| Compound | Symmetry | System | Functional | Remark | Result | experiment |
|---|---|---|---|---|---|---|
| copper silver chloride (Cu3AgCl4) | P-43m | - | DFT-r2SCAN | - | harmonic mean of the directional hole effective masses 1.040 m0 | - |
| CdZn3S2Te2 | Amm2 | Ima2 ordering | PBE+D3(BJ) | - | E − E(Cmm2 ordering) 3.511 meV per atom | - |
| TaW3S4Se4 | P3m1 | [1-100] axis strained uniaxially by -1% | PBE+D3(BJ) | - | strain averaged over the two transverse directions 0.177 % | - |
| GeSiN2O | Cc | [010] axis strained uniaxially by -2% | DFT-PBEsol | - | total (electronic + ionic) dielectric constant 6.8 | - |
| NiSnO2Cl2 | - | sheet, uniaxially strained by +0.75% along a shortest lattice vector | revPBE | - | magnetic moment 0.33 Bohr magnetons per atom | - |
| Zr6Au2Cu intermetallic | C2/m | - | SevenNet-0 (machine-learned potential) | without LO-TO splitting | top zone-centre optical mode 193 cm-1 | - |
| cubic K2TeCl6 | Fm-3m | - | DFT-PBEsol | - | theoretical E_gap 2.39 eV | - |
| chromium nitride (CrN) | P-6m2 | - | PET-MAD-S 1.6 (machine-learned potential) | - | bulk modulus B0 268 GPa | CrN (Pnma): bulk modulus = 243 GPa (zero-pressure modulus from compression) |
| Ga2Ir | P4/mmm | - | DFT-PBEsol | - | lowest ω_opt(Γ) (< 0 if imaginary) 105.1 cm-1 | - |
| Cd2SeTe | R3m | +1% biaxial strain in the (0001) plane | DFT-PBE | - | a 4.578 Å; c-axis length 22.03 Å; ρ 5.375 g/cm^3; mean distance to the closest neighbouring atom 2.738 Å; shortest bond length from Cd to its first coordination sphere 2.682 Å; first-shell Cd bond distance (max.) 2.864 Å | - |
| FeCoO4 | - | sheet, +2% biaxial strain in its plane | DFT (LDA) | - | magnetic moment 0.30 Bohr magnetons per atom | - |
| Pd | I4/mmm | - | GFN1-xTB (tight binding) | - | cell volume per atom 15.8 Å3/atom | Pd (Fm-3m): volume = 14.75 Å³/atom (diffraction) |
| YGaN2 | R-3m | on the lattice of YInN2 | r2SCAN+rVV10 | - | theoretical minimum direct band gap 1.484 eV | - |
| ordered Ga0.75Al0.25N | Pm | -0.75% (001) biaxial strain | DFT-PBEsol | - | cell volume per atom 11.0 Å3/atom | - |
| SrCaHfIrO6 | I-4 | - | DFT-PBE | - | magnetic moment 0.09 Bohr magnetons per atom | - |
| vanadium platinum silicide (VPtSi) | F-43m | - | WC | - | cell volume per atom 16.0 Å3/atom | - |